{"formula": "GaAlSb2", "sg": "P-4m2", "xc": "PBE", "Hill shear modulus [GPa]": 29.00, "Hill-averaged Young's modulus [GPa]": 72.18, "single-crystal elastic constant C11 [GPa]": 90.77, "single-crystal elastic constant C12 [GPa]": 17.33, "single-crystal elastic constant C13 [GPa]": 33.32}
{"formula": "alpha-cristobalite GeO2", "sg": "P41212", "experiment": "GeO2 (rutile, P42/mnm): band gap 4.6 eV", "xc": "HSE06@PBE", "theoretical minimum vertical band gap [eV]": 5.283}
{"formula": "MoReC2Te2", "sg": "P2/m", "xc": "SevenNet-l3i5 (machine-learned potential)", "remark": "doubtful: it relaxed to a cell whose proportions differ from the given one's by over 8%", "bulk elastic modulus [GPa]": 156}
{"formula": "SnMoS2Se2", "sg": "P3m1", "xc": "SCAN", "remark": "doubtful: it includes the strain energy of another functional's geometry", "ΔHf [eV per atom]": -0.3}
{"formula": "W4S7Se", "sg": "Cm", "xc": "PBE", "remark": "doubtful", "CBM effective mass [m_0]": 0.49}
{"formula": "AgInSn", "sg": "Amm2", "xc": "PBEsol", "volumetric mass density [g/cm3]": 8.425, "avg. NN distance rNN [Å]": 2.981, "a-axis length [Å]": 3.002, "unit cell dimension b [Å]": 3.472, "c lattice constant [Å]": 12.91, "avg. NN distance at the Ag site (12 neighbors) [Å]": 3.070}
{"formula": "cubic trilithium bismuthide", "sg": "Fm-3m", "xc": "LDA (VWN)", "CBM effective mass [m_0]": 0.36}
{"formula": "Na2SnCAsO7", "sg": "P21/m", "xc": "PBEsol", "ΔHf [eV per atom]": -1.6}
{"formula": "BiInS2Te", "sg": "Imm2", "xc": "PET-OMAD-S (machine-learned potential)", "cell volume per atom [Å³/atom]": 33}
{"formula": "ordered Sn0.5Ge0.5Bi2Te4", "case": "sheet", "xc": "PBEsol", "CBM effective mass [m_0]": 0.10}
{"formula": "H2O", "sg": "P42nm", "xc": "LDA", "CBM effective mass [m_0]": 0.42}
{"formula": "CaMg2Bi2", "sg": "P-3m1", "xc": "PBEsol", "single-crystal elastic constant C33 [GPa]": 62.47, "single-crystal elastic constant C44 [GPa]": 26.12, "polycrystalline Poisson's ratio ν (Hill average)": 0.240, "longitudinal sound velocity vl (polycrystalline) [km/s]": 3.509, "S-wave velocity of the polycrystalline material [km/s]": 2.052, "Debye temperature ΘD from the average sound velocity [K]": 219.3}
{"formula": "ZrSn2PtSe8", "case": "sheet, biaxial strain ε∥ = +1.5%", "xc": "PBE0@PBE", "theoretical minimum vertical band gap [eV]": 1.607}
{"formula": "chromium monophosphide", "sg": "Fm-3m", "experiment": "CrP (Pnma): formation enthalpy -106.7 kJ/mol (298 K, relative to red phosphorus)", "xc": "PBE", "ΔHf [eV per atom]": -0.2}
{"formula": "TaSi2C3", "sg": "P3m1", "xc": "MACE-MPA-0 (machine-learned potential)", "lowest zone-center optical phonon frequency (negative if imaginary) [1/cm]": 51.60}
{"formula": "CrB-type vanadium monoboride", "case": "(001) plane strained biaxially by +1.5%, remaining dimensions unchanged", "xc": "PBEsol", "electronic density of states near the Fermi level (within about 0.2 eV) [states/eV per atom]": 0.324, "mean Fermi velocity ⟨vF⟩ [10⁵ m/s]": 3.754}
{"formula": "molybdenum(IV) telluride", "case": "sheet", "xc": "PBEsol", "EA [eV]": 3.7}
{"formula": "MgCd2S3", "sg": "Pmn21", "xc": "LAK", "theoretical band gap [eV]": 2.5}
{"formula": "dipalladium silicide", "sg": "P63/mmc", "experiment": "Pd2Si (P-62m): volume 13.94 Å³/atom (diffraction)", "xc": "r2SCAN", "cell volume per atom [Å³/atom]": 14}
{"formula": "AgLi3H8N4", "sg": "I-4", "xc": "revTPSS", "CBM effective mass [m_0]": 0.50}
{"formula": "cubic perovskite potassium niobium oxide", "case": "+3% isotropic strain within the (001) plane", "experiment": "unstrained KNbO3 (P4mm): volume 12.98 Å³/atom (diffraction)", "xc": "PBEsol", "cell volume per atom [Å³/atom]": 13}
{"formula": "bulk Janus 3R-MoSSe", "xc": "r2SCAN+rVV10", "remark": "doubtful: it includes the strain energy of another functional's geometry", "ΔHf [eV per atom]": -0.9}
{"formula": "Ca3Ag3P2As", "sg": "P-6", "xc": "PBE", "cell volume per atom [Å³/atom]": 21}
{"formula": "HfTaC2", "sg": "P4/mmm", "experiment": "HfTaC2 (alloy, Fm-3m): Young's modulus 559.3 GPa", "xc": "PET-MAD-S 1.6 (machine-learned potential)", "Hill shear modulus [GPa]": 158.6, "Hill-averaged Young's modulus [GPa]": 390.2, "single-crystal elastic constant C11 [GPa]": 442.0, "single-crystal elastic constant C12 [GPa]": 205.2, "single-crystal elastic constant C13 [GPa]": 75.98, "single-crystal elastic constant C33 [GPa]": 570.5}
{"formula": "dicesium sodium yttrium hexachloride", "sg": "Fm-3m", "case": "at the lattice parameters of Cs2NaLaCl6", "xc": "PBEsol", "remark": "doubtful", "hole effective mass (harmonic mean over directions) [m_0]": 1.978}
{"formula": "wurtzite aluminium arsenide", "sg": "P63mc", "experiment": "AlAs (zincblende, F-43m): smallest direct gap 3.03 eV (300 K, excitonic gap, high impurity content, photoluminescence)", "xc": "HSEsol", "theoretical minimum vertical band gap [eV]": 2.467}
{"formula": "Hf4Zr2NbN7", "sg": "C2/m", "case": "-1.5% [001] uniaxial strain", "xc": "PBE", "cell volume per atom [Å³/atom]": 12}
{"formula": "ordered Sn0.375Si0.625", "sg": "Cmm2", "case": "+2% [100] uniaxial strain", "xc": "GFN1-xTB (tight binding)", "total energy per atom referenced to zero strain [meV per atom]": 3.569, "uniaxial stress (tension positive) [GPa]": 2.411}
{"formula": "CdZnSSe", "sg": "Pmm2", "case": "+2.25% biaxial strain in the (100) plane", "xc": "MACE-MPA-0 (machine-learned potential)", "remark": "without LO-TO splitting", "highest-frequency Γ mode without LO–TO splitting [1/cm]": 242}
{"formula": "orthorhombic tricopper germanide", "xc": "PBE", "cell volume per atom [Å³/atom]": 13}
{"formula": "ordered Sn0.4Si0.6", "sg": "R3m", "xc": "PET-OMat-S (machine-learned potential)", "cell volume per atom [Å³/atom]": 26}
{"formula": "Mg2Cd2CaZnO6", "sg": "Cm", "xc": "r2SCAN", "a-axis length [Å]": 12.59, "unit cell dimension b [Å]": 3.426, "c lattice constant [Å]": 8.064, "volumetric mass density [g/cm3]": 4.669, "avg. NN distance rNN [Å]": 2.023, "cell angle beta (conventional cell) [°]": 103.8}